Calculated properties

Crystal & Space group & Case & Method & Remark & Result & measured \\
\hline
SnBaS$_{2}$ & - & thin film exposing the (010) face, thickness ≈ 12 Å, Ca substituted for the outermost Ba & HSE06@PBE & - & calculated E$_{g}$ 2.43 eV & - \\
Ni & Fm-3m & (111) surface, 8.1 Å film & WC & doubtful: it includes the strain energy of another functional's geometry & surface energy 2.27 J/m² & Ni (Fm-3m): mean surface energy = 2.385 J/m² (high temperature, printed temperature unit doubtful) \\
MgZnSSe & R3m & - & r²SCAN & - & mean atomic volume 22.7 Å³/atom & - \\
AgNi & - & thin film exposing the (110) face, thickness ≈ 8 Å, Cu substituted for the outermost Ag & GGA-PBEsol & - & work function 4.88 eV & - \\
SnHfSSe$_{3}$ & P3m1 & - & GGA-PBE & - & calculated largest eigenvalue gap in the neighborhood of the Fermi level 0.308 eV; calculated E$_{gap}$ (HOMO-LUMO) 0.308 eV & - \\
Mo$_{3}$W$_{2}$(100) & C2/m & slab thickness = 3.5 Å & GGA-PBE & doubtful: it includes the strain energy of another functional's geometry & surface energy 3.12 J/m² & - \\
Ge3Si & Pmm2 & under -3% of biaxial strain in the (100) plane ({110} on the underlying cubic axes) & r2SCAN+D3(BJ) & - & calculated E$_{gap}$ (HOMO-LUMO) 0.174 eV & - \\
nickel sulphide & P$\bar{3}$m1 & Vac$_{\mathrm{Ni}}^{0}$, supercell of 36 atoms & r²SCAN & - & DOS near E$_{F}$ (about ±0.4 eV) 0.713 states/eV per atom & - \\
SnMg$_{2}$Li(010) & Cm & slab thickness = 9.7 Å & PBE+D3(BJ) & - & DOS near E$_{F}$ (about ±0.2 eV) 0.359 states/eV per atom & - \\
Ti2ZrS6 & P-3m1 & neutral Zr-on-Ti antisite, 36-atom cell, from the pure elements & optB88-vdW & doubtful: it includes the strain energy of another functional's geometry & defect formation energy -0.70 eV & - \\
ilmenite-type zinc metatitanate(10$\bar{1}$1) & R$\bar{3}$ & slab thickness = 8.4 Å & r²SCAN & - & E$_{vac}$ − E$_{CBM}$ 3.83 eV & - \\
HfZr3O8 & Amm2 & N substituting for O (site 2 of 6), 6.25% N & GGA-PBEsol & - & length of lattice vector a 3.621 angstrom; unit-cell parameter b 7.169 angstrom; unit-cell edge length c 10.26 angstrom; average bond length at the dopant site (10 nearest neighbors) 2.454 angstrom; atomic volume change ΔΩ/Ω$_{0}$ 0.708 % & - \\
1T-NiTe2 & P-3m1 & (11-20) surface, 5.8 Å film & r²SCAN & doubtful: it includes the strain energy of another functional's geometry & surface energy 0.60 J/m² & - \\
α-lithium metagallate(11$\bar{2}$0) & - & slab thickness = 4.3 Å & GGA-PBEsol & doubtful: it includes the strain energy of another functional's geometry & surface energy 1.97 J/m² & - \\
AlBSb$_{2}$ & P3m1 & - & GGA-PBEsol & - & length of lattice vector a 3.977 angstrom; unit-cell edge length c 6.809 angstrom & - \\
In$_{2}$CuO$_{4}$ & I4$_{1}$/amd & - & r²SCAN & - & DOS near E$_{F}$ (about ±0.4 eV) 0.442 states/eV per atom; electron spin polarization in an energy window around E$_{F}$ -96.58 %; maximum site-projected spin moment 0.643 Bohr magnetons & - \\
wurtzite indium mononitride(10$\bar{1}$0) & P6$_{3}$mc & slab thickness = 6.1 Å & HSEsol & - & E$_{vac}$ − E$_{CBM}$ 4.50 eV & InN (P63mc): electron affinity = 5.8 eV (approximate value) \\
ditantalum pentoxide(010) & Pmmn & slab thickness = 19.5 Å & revTPSS & - & E$_{vac}$ − E$_{CBM}$ 4.59 eV & Ta2O5 (phase not stated): electron affinity = 3.3 eV \\
GaIn$_{2}$AlAsP$_{3}$ & Cm & - & LDA & - & mean atomic volume 22.8 Å³/atom & - \\
YScO$_{3}$ & R3c & - & LDA & - & E$_{form}$ -3.96 eV atom⁻¹ & - \\
PdAu2 & I4/mmm & neutral Au vacancy, 27-atom cell & GGA-PBE & - & average outward displacement of the defect's nearest neighbors -0.039 angstrom; largest displacement of a host atom 0.048 angstrom & - \\
PbSnZr$_{2}$Ba$_{4}$O$_{12}$ & I4/mmm & - & LAK & doubtful: it includes the strain energy of another functional's geometry & mixing enthalpy with respect to P4/mmm Ba$_{2}$ZrSnO$_{6}$ and P4/mmm Ba$_{2}$ZrPbO$_{6}$ -2.719 meV atom⁻¹ & - \\
δ-titanium(III) nitride(001) & - & slab thickness = 10.6 Å & GGA-PBE & - & mean nearest-neighbour (NN) spacing 2.078 angstrom; film thickness t from the outermost nuclear positions 8.610 angstrom; minimum atomic pair distance r$_{min}$ 2.006 angstrom & - \\
In$_{2}$SeS & P1 & Vac$_{\mathrm{S}}^{0}$ (site 1 of 4), supercell of 32 atoms & PBE+D3(BJ) & - & average outward displacement of the defect's nearest neighbors -0.281 angstrom; largest displacement of a host atom 0.455 angstrom & - \\
chalcopyrite silver thioaluminate(110) & - & slab thickness = 4.0 Å & PBEsol+D3(BJ) & - & E$_{vac}$ − E$_{CBM}$ 3.67 eV & - \\
Na2TaNbO6 & P4/m & - & MACE-MPA-0 (machine-learned potential) & - & mean atomic volume 12.4 Å³/atom & - \\
Si$_{3}$Ge$_{2}$C$_{3}$(110) & Fmm2 & slab thickness = 9.5 Å & HSE06@PBE & - & E$_{vac}$ − E$_{CBM}$ 4.56 eV & - \\
Mo$_{4}$Ti$_{4}$C$_{5}$ & Cm & Vac$_{\mathrm{Ti}}^{0}$ (site 1 of 3), supercell of 26 atoms & vdW-DF2 & - & DOS near E$_{F}$ (about ±0.4 eV) 0.575 states/eV per atom & - \\
MgO & Fm-3m & Sb substituting for Mg, 1 in 16 & LDA & doubtful: it includes the strain energy of another functional's geometry & substitution energy E$_{sub}$ 8.97 eV & - \\
1T-chromium ditelluride & - & freestanding sheet, N = 2 layers & LDA & - & DOS near E$_{F}$ (about ±0.2 eV) 0.678 states/eV per atom; electron spin polarization in an energy window around E$_{F}$ 55.93 %; maximum site-projected spin moment 2.549 Bohr magnetons & - \\
AuLi$_{2}$Mg$_{3}$(10$\bar{1}$0) & P$\bar{3}$m1 & slab thickness = 12.0 Å & GGA-PBE & - & DOS near E$_{F}$ (about ±0.2 eV) 0.420 states/eV per atom & - \\
FeB-type HfSi & Pnma & - & GGA-PBEsol & - & mean atomic volume 16.7 Å³/atom & volume = 16.97 Å³/atom (diffraction) \\